Computed values

YAlO3 [Pmc21] / DFT-PBEsol / volume 10.8 Å³ per atom [lab value: YAlO3 (P63/mmc): volume 12.34 Å³/atom (diffraction)]
Pd5Au4Bi [P4/mmm] / MS-B86bl / density of states within about 0.2 eV of the Fermi level 0.482 states/eV per atom
Zr3Fe [P4/mmm] / DFT-HSE06 / density of states within about 0.4 eV of the Fermi level 0.797 states/eV per atom / spin polarisation near the Fermi level -5.13 % / largest spin moment on one atom 1.968 μB
KAuC2 [P4/mmm], (110) slab, t_film = 12.0 Å / optB88-vdW / computed smallest direct gap 1.946 eV
Ag2CdSiSSe3 [Cm] / r2SCAN+D3(BJ)-ATM / mean electron effective mass 0.15 electron masses
In6AlPAs6 [Imm2] / DFT-r2SCAN / lattice constant a 4.247 Å / lattice constant b 29.84 Å / lattice constant c 6.004 Å
Mg2Y3Au2AgIn [Amm2], (110) surface, 5.8 Å film / DFT-HSE06 / work function 3.25 eV
Sr2HfTe4 [Pbam], neutral Te vacancy (5-fold site), 28-atom cell, from the pure elements / MACE-MPA-0 (machine-learned potential) / formation energy 2.93 eV